Calculated properties

Task: estimate the hybrid DFT (HSE06) result for NaPbF3 (space group R3c).
Answer: calculated band gap 5.7 eV

Task: estimate the r²SCAN+rVV10 result for Cs2HgTe (space group Fm-3m).
Answer: calculated band gap 2.1 eV

Q: What does hybrid DFT (HSE06) give for Cs3Bi2Br9 (space group R32)?
A: The calculated band gap is 4.1 eV.
In experiments on Cs3Bi2Br9 (P-3m1), the band gap is 2.54 eV (undoped).

Task: estimate the hybrid DFT (HSE06) result for Cu2S (space group P-3m1).
Answer: calculated band gap 0.0 eV
Experimentally, Cu2S (chalcocite, orthorhombic) has a band gap of 1.2 eV (direct).

Q: What does hybrid DFT (HSE06) give for LiAlF<sub>4</sub> (space group Pnc2, no. 30)?
A: The calculated band gap is 10.0 eV.

Q: What does hybrid DFT (HSE06) give for LiSn<sub>3</sub>SbTe<sub>5</sub> (space group R3m, no. 160)?
A: The calculated band gap is 0.2 eV.

Task: estimate the DFT (r2SCAN) result for Tl2BaO4 (space group Pnma).
Answer: calculated band gap 0.7 eV

Task: estimate the DFT (r2SCAN) result for CeFeSnH<sub>2</sub> (space group Cmcm, no. 63).
Answer: calculated band gap 0.0 eV

Task: estimate the DFT (PBE) result for LaRhSn (space group P-62m, no. 189).
Answer: calculated band gap 0.0 eV
In experiments on LaRhSn (P-62m), the band gap is 0 eV (a metal, no gap).

Task: estimate the DFT (r2SCAN) result for MgSn (space group Fm-3m, no. 225).
Answer: calculated band gap 0.0 eV

Task: estimate the hybrid DFT (HSE06) result for K<sub>4</sub>Cu<sub>4</sub>AlF<sub>15</sub> (space group Pm, no. 6).
Answer: calculated band gap 4.6 eV

Q: What does hybrid DFT (HSE06) give for MgBeF<sub>4</sub> (space group P6<sub>2</sub>22, no. 180)?
A: The calculated band gap is 9.3 eV.

Task: estimate the hybrid DFT (HSE06) result for Bi<sub>2</sub>SiO<sub>5</sub> (space group Aem2, no. 39).
Answer: calculated band gap 3.7 eV

Task: estimate the DFT (r2SCAN) result for GdNi<sub>3</sub>IrB (space group C222, no. 21).
Answer: calculated band gap 0.0 eV

Q: What does PBE+U give for MnCrAsO<sub>6</sub> (space group P-42<sub>1</sub>m, no. 113)?
A: The calculated band gap is 0.0 eV.

Task: estimate the hybrid DFT (HSE06) result for ordered Rb<sub>1.5</sub>Na<sub>0.5</sub>Se (space group Ibam, no. 72).
Answer: calculated band gap 2.7 eV